Simulation summary

According to DFT-PBEsol, La4N3H2F (P2/m) (remark: doubtful) has a hole mass (harmonic mean over directions) of 1.111 m_e.
At the DFT (LDA) level, a two-dimensional crystal of MoWS4 (Pm) (2 ML) (remark: doubtful) shows an electron affinity of 4.4 eV.
At the DFT-PBE level, PtPd4Sr (Cmmm) shows a formation energy of -0.4 eV per atom.
According to DFT-PBEsol, Mn substituting for Ga (site 2 of 3) in InGa3N4 (P3m1) (16.7% Mn) (remark: doubtful: the moment doesn't fit the electron count, so bands are partly filled on this k-mesh) has a net spin moment of the cell of 3.63 μB and a largest spin moment on one atom of 3.273 μB.
At the DFT-r2SCAN level, the (010) surface of Zr2NbCN2 (Imm2) (9.1 Å film) shows a mean distance to the nearest neighbour of 2.175 Å, a distance between the film's outermost nuclei of 6.948 Å and a shortest distance between two atoms of 2.045 Å.
According to DFT-r2SCAN, GaScSb2SeTe5 (Pm) (remark: doubtful: it includes the strain energy of another functional's geometry) has a formation energy of -0.5 eV per atom.
Experimentally, AlGa2N3 (alloy, P63mc) has a band gap of 4.09 eV (film, photoluminescence peak). According to revPBE, AlGa2N3(010) surface (Imm2) (4.8 Å thick layer) has a computed smallest direct gap of 1.869 eV.
At the DFT-PBEsol level, VTiSi4(010) surface (Amm2) (6.9 Å thick layer) (remark: doubtful: it includes the strain energy of another functional's geometry) shows a surface energy of 2.0 J/m².
At the DFT-PBEsol level, substitutional Ga on the Tl site in antiperovskite TlY3C (Pm-3m) (on 1 of 8 sublattice sites) shows a computed gap between filled and empty levels of 0.000 eV.
As measured, Al3Ti (I4/mmm) has a formation enthalpy of -146.4 kJ/mol, or -0.3793 eV/atom (DO22, 298 K). According to BLYP, D022 Al3Ti (remark: doubtful: it includes the strain energy of another functional's geometry) has a formation energy of -0.4 eV per atom.
At the DFT-PBEsol level, the (11-20) surface of Cd2ZnSeTe2 (P3m1) (4.4 Å film) shows an electron affinity of 3.5 eV.
According to DFT-PBEsol, the (010) surface of LiBi2 (Cmcm) (15.3 Å film) has a computed band gap of 0.0 eV.